First-principles data

1. ZrSi₂N₄ in P2₁/m: DFT-PBE (remark: doubtful: it includes the strain energy of another functional's geometry) formation energy -1.1 eV/atom
2. ZrMoSe2Te2 in P3m1: PET-OMat-S (machine-learned potential) (remark: doubtful: it includes the strain energy of another functional's geometry) formation energy -0.7 eV/atom
3. K2NiF4-type MoSr₂O₄: RPBE (remark: doubtful: it includes the strain energy of another functional's geometry) formation energy -2.5 eV/atom
4. 3C-SiC in F-43m: MACE-MPA-0+D3(BJ) (machine-learned potential) formation energy -0.3 eV/atom [measured: formation enthalpy = -65.3 kJ/mol (cubic, beta, 298.15 K)]
5. As₂SiMoO₈ in Pm: MS2 (remark: doubtful: it includes the strain energy of another functional's geometry) formation energy -1.6 eV/atom
6. VRb₃F₇ in P4/mbm: PBE+U formation energy -3.1 eV/atom
7. Ta₄C₃Si in P6₃/mmc: PET-MAD-S 1.6 (machine-learned potential) formation energy -0.7 eV/atom
8. ordered InP₀.₈As₀.₂ in Imm2: optB88-vdW (remark: doubtful: it includes the strain energy of another functional's geometry) formation energy -0.2 eV/atom
9. Sc2Ni21B6 in Fm-3m: DFT-PBE formation energy -0.4 eV/atom
10. MoSnCdO₆ in P312: DFT-r2SCAN formation energy -1.8 eV/atom
11. WMoN2 in P3m1: RPBE (remark: doubtful: it includes the strain energy of another functional's geometry) formation energy -0.2 eV/atom
12. orthorhombic NiBiO₃: DFT (LDA) formation energy -1.3 eV/atom
13. AlGaInSb₃ in P3m1: SevenNet-0 (machine-learned potential) formation energy -0.1 eV/atom
14. Hf3MoN4 in Cmmm: PET-OMat-S (machine-learned potential) formation energy -1.4 eV/atom
15. rhombohedral BiAlO3 in R3c: DFT-PBEsol formation energy -2.2 eV/atom
16. Ag₇InO₄ in P2/m: TPSS (remark: doubtful: it includes the strain energy of another functional's geometry) formation energy -0.1 eV/atom
17. AlAgPtCo in F-43m: PET-OMat-S (machine-learned potential) formation energy -0.2 eV/atom
18. HfPtSe4 in P2/m: r2SCAN+rVV10 (remark: doubtful: it includes the strain energy of another functional's geometry) formation energy -0.9 eV/atom
19. Zn5Se2Te3 in Cm: DFT-r2SCAN formation energy -0.7 eV/atom
20. Cr2NbC3 in P-3m1: DFT-PBE formation energy -0.1 eV/atom
21. Ge₂CO₂ in I-4m2: PBE+D3 formation energy -0.6 eV/atom
22. ordered Cd₀.₅Zn₀.₅Se in P3m1: DFT-PBEsol formation energy -0.6 eV/atom
23. SnNaP in P4/nmm: revPBE (remark: doubtful: it includes the strain energy of another functional's geometry) formation energy -0.1 eV/atom
24. ZrNb4C2N3 in R3m: DFT-PBE formation energy -1.0 eV/atom
25. ZrSrO₃ in Imma: DFT-PBEsol formation energy -3.4 eV/atom [measured: ZrSrO3 (orthorhombic perovskite, Pnma): formation enthalpy = -1768 kJ/mol (powder, 298.15 K, emf third-law analysis combined with binary oxide data)]
26. ordered In₀.₅GaAl₀.₅O₃ in R3: DFT (LDA) (remark: doubtful: it includes the strain energy of another functional's geometry) formation energy -2.4 eV/atom
27. ordered InSe₀.₅S₀.₅ in R3m: PBE+D3 formation energy -0.6 eV/atom
28. WC-type NbN: DFT (LDA) formation energy -1.6 eV/atom [measured: NbN (phase not stated): formation enthalpy = -237.7 kJ/mol (298 K)]
29. Ga8N5P3 in P3m1: PBE+D3(BJ) formation energy 0.1 eV/atom
30. ScBiSe2Te in R3m: r2SCAN+rVV10 (remark: doubtful: it includes the strain energy of another functional's geometry) formation energy -1.1 eV/atom
31. Sn7Si in P3m1: PW91 (remark: doubtful: it includes the strain energy of another functional's geometry) formation energy 0.1 eV/atom
32. Pb₂BaSb₂ in Cmc2₁: PET-OMat-S (machine-learned potential) formation energy -0.4 eV/atom